Simulation summary

NbV₂TiO₈ (space group Cmm2), [001]–[100] shear strain: +4.5%; PBEsol; net spin moment: 0.25 μB per atom
CuZr (space group Pm-3m), +3% biaxial strain in the (111) plane; LDA (VWN); net spin moment: 0.00 μB per atom
Cr₂F₅ (space group C2/c), uniaxial strain ε = -1.5% along [010]; revPBE; net spin moment: 1.00 μB per atom
TiVO4 (space group Cm), +3% uniaxial strain along [010]; LDA; net spin moment: 0.17 μB per atom
Ni₄ScAs₂ (space group P4₂/mnm); PBE; net spin moment: 0.00 μB per atom
CdCrTe₂ (space group R3m); SCAN; net spin moment: 1.00 μB per atom
AlPtRhFe (space group Pmmm), P = 3 GPa; optB88-vdW; net spin moment: 0.95 μB per atom
NiFe (space group Pm-3m); PBE; net spin moment: 1.76 μB per atom [lab value: Fe0.5Ni0.5 (alloy, Fm-3m): saturation moment per atom = 1.65 μB (magnetisation)]
Nb₂EuO₆ (space group P4/mmm), uniaxial strain ε = -2% along [001]; PBEsol; net spin moment: 0.74 μB per atom
VRhSr₄O₈ (space group P4/mmm); PBE+U; net spin moment: 0.00 μB per atom
NiCoFe₂ (space group Fm3̄m), P = 3 GPa; revPBE; net spin moment: 1.97 μB per atom
RuHfSr₂O₆ (space group C2/m); r2SCAN; net spin moment: 0.20 μB per atom
Co₂Tl₂O₃ (space group P4₃2₁2); r2SCAN; net spin moment: 0.00 μB per atom
LaSb2FeO6 (space group R3), at 2.5 GPa; PBEsol; net spin moment: 0.50 μB per atom
VZrS₄ (space group P6̄m2), under biaxial strain of +1% in the (0001) plane, other dimensions fixed; LDA; net spin moment: 0.08 μB per atom
NiO (space group Fm-3m), +1.5% biaxial strain in the (001) plane, other dimensions held; LDA (remark: not the ground state); net spin moment: 0.23 μB per atom